Calculated properties

Within r2SCAN meta-GGA, AlB2-type CaSi2 in P6/mmm is found to have a N(E) within ~0.2 eV of E_F of 0.502 states/eV per atom. Within rev-vdW-DF2, Ge2InGaTe5 in P3m1 is found to have a cell volume per atom of 28.2 Å³ per atom. ordered In0.5Ga0.5S in P63mc was studied in PET-MAD-S 1.6+D3(BJ) (machine-learned potential), where its cell volume per atom equals 23.8 Å³ per atom. ordered WS0.75Se1.25 in P3m1 was studied in GFN1-xTB (tight binding), where its cell volume per atom equals 18.0 Å³ per atom. LuNi5 in P6/mmm (applied [0001]–[11-20] shear of +2.25%) was studied in DFT (PBE), where its N(E) within ~0.2 eV of E_F equals 1.023 states/eV per atom, its electron spin polarization in an energy window around E_F equals -33.05 %, its largest local spin magnetic moment μ_spin equals 0.371 Bohr magnetons, its E_strained − E_unstrained equals 1.501 meV per atom and its shear stress equals 1.597 GPa. Within CHGNet 0.3.0 (machine-learned potential), full-Heusler Ni2MnGe is found to have a frequency of the lowest Γ-point optical mode (negative values denote imaginary frequencies) of 14.97 cm⁻¹. A sheet of MoWTe4 was studied in r2SCAN meta-GGA, where its EA equals 3.61 eV. NaAuClI in Pmm2 was studied in GW (G0W0 from PBE), where its calculated lowest direct bandgap equals 2.327 eV. Cs2Pb2Cl3Br3 in P-4m2 was studied in HSE06 hybrid DFT, where its calculated band gap E_g equals 2.37 eV. Measurements on CsPbBr1.5Cl1.5 (alloy, Pnma) find a band gap of 2.6 eV (diffuse reflectance). Within r2SCAN meta-GGA, SiO2 in C2221 (under uniaxial strain of +1% in the [001] direction) is found to have a unit-cell parameter a of 4.961 Å, a lattice constant b of 8.817 Å, a unit cell dimension c of 8.288 Å, a crystallographic density D_x of 2.201 g/cc, a mean distance to the closest neighbouring atom of 1.608 Å and a shortest O nearest-neighbour distance of 1.604 Å. As measured, SiO2 (C2221) has a = 5.034, b = 8.755, c = 8.212 Å (diffraction, on the paper's own axes). As measured, unstrained SiO2 (α-tridymite, C2221) has a density of 2.26 g/cm³. Within DFT (PBEsol), Ga2AsBi in R3m is found to have a crystallographic density D_x of 6.463 g/cc, a mean distance to the closest neighbouring atom of 2.538 Å, a unit-cell parameter a of 4.242 Å, a unit cell dimension c of 20.93 Å and a minimum nearest-neighbour distance for Bi of 2.665 Å. Within DFT (PBE), PdPt5 in P-6m2 is found to have a formation energy per atom of 0.04 eV atom⁻¹.